Calculated properties

According to rVV10, Sc2ZrN3 [I4/mmm] has an electronic DOS in a window of about ±0.2 eV centered on the Fermi energy of 0.184 states/eV per atom.
At the HISS level, Ti6CuTe2 [P-62m] shows an average volume per atom of 17.2 Å3/atom.
At the PBEsol level, MoRu7 [Fmm2] (remark: without LO-TO splitting) shows a highest optical phonon frequency at Γ of 262 cm^-1.
At the PBEsol level, Pb2Cd2S3Te [Pm] (ε = +4.5% along [010], all other strain components zero) shows a lowest optical-branch frequency at the BZ center (negative for an imaginary mode) of 24.94 cm^-1, a mean electronic dielectric constant ε∞ of 9.004 and an orientationally averaged refractive index in the long-wavelength limit of 3.001.
According to HSE06, PdAlSb [F-43m] (keeping the NiAlSb lattice) has an electronic DOS in a window of about ±0.2 eV centered on the Fermi energy of 0.181 states/eV per atom and an average Fermi velocity of 8.624 10⁵ m/s.
At the CHGNet 0.3.0+D3(BJ) (machine-learned potential) level, Cs2SeI4 [I4/mmm] (+2.4% (001) biaxial strain, out-of-plane dimension fixed) (remark: without LO-TO splitting) shows a highest optical phonon frequency at Γ of 136 cm^-1.
Experimentally, ZnPbF6 (R-3) has a volume of 13.86 Å³/atom (diffraction). According to SevenNet-l3i5 (machine-learned potential), ZnPbF6 [R-3] has an average volume per atom of 15.2 Å3/atom.
According to PET-OMAD-S (machine-learned potential), Cs2KInCl6 [R-3] has an enthalpy of formation of -1.74 eV atom⁻¹.
According to LDA, NbIrCoAl [F-43m] (remark: doubtful: the smearing may have much effect on the result) has a largest local magnetic moment (spin contribution) of 1.176 Bohr magnetons.
According to r2SCAN, CdBe7S5Se3 [P3m1] (+1.5% (0001) biaxial strain, out-of-plane dimension fixed) has a calculated band gap Eg of 2.53 eV.
At the PBEsol level, In2NAs [P3m1] ((10-10)-plane biaxial strain: +3%) shows an EPC constant λ of 0.356 and an average distance an electron travels between collisions at room temperature of 8.285 nm.
At the PBEsol level, CsZnTlF4 [I4mm] (under uniaxial strain of +1% in the [001] direction) shows an E(ε) − E(0) of 0.014 meV atom⁻¹ and a uniaxial stress σ (positive in tension) of 0.323 GPa.